Calculated properties

We ran r2SCAN+U on Li3Mn3Ti2O10 [P-1] and found that its largest atomic moment is 3.29 μB, its magnetisation is 0.00 T and its lead of parallel spins over the best other order is -22 meV per magnetic atom. We ran r2SCAN meta-GGA on Ni6H [P-3m1] and found that its largest atomic moment is 0.86 μB, its magnetisation is 0.68 T, its size of the spin polarisation at Fermi level is 74 % and its lead of parallel spins over the best other order is 41 meV per magnetic atom. We ran revTPSS on MnFe4 [Fmmm] and found that its largest atomic moment is 2.26 μB, its magnetisation is 2.02 T, its size of the spin polarisation at Fermi level is 48 % and its lead of parallel spins over the best other order is 7 meV per magnetic atom. We ran r2SCAN meta-GGA on ThUC2 [R-3m] (remark: the magnetic order is undecided) and found that its largest atomic moment is 0.33 μB, its magnetisation is 0.00 T, its size of the spin polarisation at Fermi level is 0.00 % and its lead of parallel spins over the best other order is -3 meV per magnetic atom. When LiBa2Pd [R3m] is calculated with r2SCAN+rVV10 (remark: the magnetic order is undecided), the largest atomic moment is 0.03 μB, the magnetisation is 0.01 T and the size of the spin polarisation at Fermi level is 21 %. When AlV3O6 [C2] is calculated with r2SCAN+U (remark: the magnetic order is undecided), the largest atomic moment is 1.65 μB, the magnetisation is 0.22 T and the lead of parallel spins over the best other order is -44 meV per magnetic atom. We ran r2SCAN meta-GGA on Heusler Co2HfSn [Fm-3m] and found that its largest atomic moment is 1.23 μB, its magnetisation is 0.39 T, its size of the spin polarisation at Fermi level is 100 % and its lead of parallel spins over the best other order is 126 meV per magnetic atom. When it is measured, the saturation moment per atom is 0.3875 μB. When K2V3O8 [P4bm] is calculated with r2SCAN+U (remark: the magnetic order is undecided), the largest atomic moment is 0.66 μB, the magnetisation is 0.06 T and the lead of parallel spins over the best other order is 0.0 meV per magnetic atom. As measured, it has an ordered moment of 0.72 μB (single crystal, for V, 1.6 K, single-crystal neutron diffraction). When MnGa2O2F4 [P4_2/mnm] is calculated with r2SCAN meta-GGA, the largest atomic moment is 4.07 μB, the magnetisation is 0.00 T and the lead of parallel spins over the best other order is -2 meV per magnetic atom. We ran r2SCAN+rVV10 on BaBi3O6 [R-3] (remark: the magnetic order is undecided) and found that its largest atomic moment is 0.26 μB, its magnetisation is 0.07 T, its size of the spin polarisation at Fermi level is 88 % and its lead of parallel spins over the best other order is 3 meV per magnetic atom. When Ti2MoTl [P4/mmm] is calculated with r2SCAN meta-GGA (remark: the magnetic order is undecided), the largest atomic moment is 0.18 μB, the magnetisation is 0.00 T, the size of the spin polarisation at Fermi level is 0.00 % and the lead of parallel spins over the best other order is -2 meV per magnetic atom. When Mn2SiB2 [Cmmm] is calculated with r2SCAN meta-GGA, the largest atomic moment is 2.34 μB, the magnetisation is 0.00 T, the size of the spin polarisation at Fermi level is 0.00 % and the lead of parallel spins over the best other order is -185 meV per magnetic atom. When CaYCo4 [F-43m] is calculated with r2SCAN meta-GGA, the largest atomic moment is 1.68 μB, the magnetisation is 0.62 T and the size of the spin polarisation at Fermi level is 81 %. When Sc5Tl2Bi2 [Cmce] is calculated with r2SCAN+rVV10 (remark: the magnetic order is undecided), the largest atomic moment is 0.17 μB, the magnetisation is 0.05 T and the size of the spin polarisation at Fermi level is 74 %. We ran HSE06 hybrid DFT on Ba3Nb4O12 [Im-3m] and found that its largest atomic moment is 0.08 μB and its magnetisation is 0.03 T. When FeCo6Ga5 [Cmmm] is calculated with r2SCAN meta-GGA, the largest atomic moment is 3.06 μB, the magnetisation is 0.00 T, the size of the spin polarisation at Fermi level is 0.00 % and the lead of parallel spins over the best other order is -15 meV per magnetic atom. When Ce5Ti2O12 [C2/m] is calculated with r2SCAN meta-GGA (remark: the magnetic order is undecided), the largest atomic moment is 0.85 μB, the magnetisation is 0.17 T, the size of the spin polarisation at Fermi level is 99 % and the lead of parallel spins over the best other order is 1 meV per magnetic atom. We ran r2SCAN+rVV10 on Ba2VBr6 [P2_1/c] (remark: the magnetic order is undecided) and found that its largest atomic moment is 2.54 μB, its magnetisation is 0.00 T and its lead of parallel spins over the best other order is 0.0 meV per magnetic atom. We ran r2SCAN+U on Ca2FeO4 [Cmce] (remark: the magnetic order is undecided) and found that its largest atomic moment is 3.44 μB, its magnetisation is 0.56 T, its size of the spin polarisation at Fermi level is 100 % and its lead of parallel spins over the best other order is 2 meV per magnetic atom. When Zr2V3Ni [P6_3/mmc] is calculated with r2SCAN meta-GGA, the largest atomic moment is 0.80 μB, the magnetisation is 0.00 T, the size of the spin polarisation at Fermi level is 0.00 % and the lead of parallel spins over the best other order is -12 meV per magnetic atom. We ran r2SCAN+U on GaCr(BO3)2 [R-3] and found that its largest atomic moment is 2.48 μB, its magnetisation is 0.41 T and its lead of parallel spins over the best other order is 1 meV per magnetic atom. We ran r2SCAN+U on Sr3FeSi2O8 [Pmc2_1] and found that its largest atomic moment is 3.39 μB, its magnetisation is 0.00 T and its lead of parallel spins over the best other order is -1 meV per magnetic atom. We ran r2SCAN+rVV10 on La3NiCl3 [Pm-3m] and found that its largest atomic moment is 0.28 μB, its magnetisation is 0.00 T, its size of the spin polarisation at Fermi level is 0.00 % and its lead of parallel spins over the best other order is -20.8 meV per magnetic atom. We ran r2SCAN+U on dibarium ferrite [P4/mmm] and found that its largest atomic moment is 3.72 μB, its magnetisation is 0.00 T and its lead of parallel spins over the best other order is -287 meV per magnetic atom. Experiment gives BaFeO2.5 (monoclinic vacancy-ordered perovskite, P21/c) an ordered moment of 4.2 μB (for Fe, 300 K, neutron powder diffraction). When L12 CrPt3 [Pm-3m] is calculated with r2SCAN+rVV10 (remark: the magnetic order is undecided), the largest atomic moment is 3.04 μB, the magnetisation is 0.58 T, the size of the spin polarisation at Fermi level is 55 % and the lead of parallel spins over the best other order is 2 meV per magnetic atom. Experiment gives it an ordered moment of 2.22 μB (for Cr, 300 K, ordered alloy) and a saturation moment per atom of 0.545 μB (Cu3Au type, 0 K, ordered state). We ran r2SCAN meta-GGA on Co5Al6 [P-3m1] and found that its largest atomic moment is 0.71 μB, its magnetisation is 0.00 T, its size of the spin polarisation at Fermi level is 0.00 % and its lead of parallel spins over the best other order is -6 meV per magnetic atom. When FeCo6Al5 [Cmmm] is calculated with r2SCAN meta-GGA, the largest atomic moment is 3.03 μB, the magnetisation is 0.00 T, the size of the spin polarisation at Fermi level is 0.00 % and the lead of parallel spins over the best other order is -13 meV per magnetic atom. We ran r2SCAN meta-GGA on Hf4MnN2 [Cmcm] and found that its largest atomic moment is 2.45 μB, its magnetisation is 0.00 T, its size of the spin polarisation at Fermi level is 0.00 % and its lead of parallel spins over the best other order is -88 meV per magnetic atom. We ran r2SCAN meta-GGA on NaSr3IrO6 [R-3c] (remark: the magnetic order is undecided) and found that its largest atomic moment is 0.84 μB, its magnetisation is 0.15 T, its size of the spin polarisation at Fermi level is 100 % and its lead of parallel spins over the best other order is -3 meV per magnetic atom. We ran r2SCAN meta-GGA on PbAu3O6 [C2/m] (remark: the magnetic order is undecided) and found that its largest atomic moment is 0.11 μB, its magnetisation is 0.00 T and its lead of parallel spins over the best other order is -3 meV per magnetic atom. We ran r2SCAN meta-GGA on FeCoSi [C2/m] (remark: the magnetic order is undecided) and found that its largest atomic moment is 2.91 μB, its magnetisation is 0.00 T and its size of the spin polarisation at Fermi level is 0.00 %. We ran DFT (PBEsol) on HoFeC2 [Amm2] (remark: 4f moments left out) and found that its largest atomic moment is 0.74 μB, its magnetisation is 0.21 T, its size of the spin polarisation at Fermi level is 25 % and its lead of parallel spins over the best other order is 13 meV per magnetic atom.